First-principles data

## cubic CaZrO3 (Pm-3m)
BEEF-vdW results
unit-cell edge length a: 4.147 angstrom
experiment: a = 4.02 Å (diffraction)

## B1 Ni3 (Pnma, #62)
DFT-HSE06 results
unit-cell edge length a: 5.072 angstrom
unit-cell parameter b: 6.606 angstrom
unit-cell parameter c: 4.357 angstrom
experiment: a = 5.227, b = 6.613, c = 4.39 Å (powder XRD, on the paper's own axes)

## Ga1 Gd4 S9 Sb1 (Aea2, #41)
HSE06+D3 results
unit-cell edge length a: 13.397 angstrom
unit-cell parameter b: 13.716 angstrom
unit-cell parameter c: 13.901 angstrom
experiment: a = 13.573, b = 13.896, c = 14.098 Å (293 K, diffraction, on the paper's own axes)

## Br1 S1 Sb1 (Pnma, #62)
DFT-HSE06 results
unit-cell edge length a: 8.611 angstrom
unit-cell parameter b: 3.960 angstrom
unit-cell parameter c: 10.231 angstrom
experiment: a = 8.2, b = 3.95, c = 9.7 Å (diffraction, on the paper's own axes)

## Ba1 Hg1 Se2 (Pmc21, #26)
AM05 results
unit-cell edge length a: 4.382 angstrom
unit-cell parameter b: 14.845 angstrom
unit-cell parameter c: 7.599 angstrom
experiment: a = 4.358, b = 14.881, c = 7.59 Å (153 K, diffraction, on the paper's own axes)

## B6 Nd1 (Pm-3m, #221)
DFT-PBEsol results
unit-cell edge length a: 4.111 angstrom
experiment: a = 4.126 Å (CaB6 type, single crystal, X-ray diffraction)

## Cd1 Cu3 O12 Ti4 (Im-3, #204)
DFT-PBEsol results
unit-cell edge length a: 7.363 angstrom
experiment: a = 7.384 Å (ceramic)

## A15 Nb3Ge (Pm-3n, #223)
MS2 results
unit-cell edge length a: 5.120 angstrom
experiment: a = 5.142 Å (A15, unirradiated, as-deposited, partially disordered)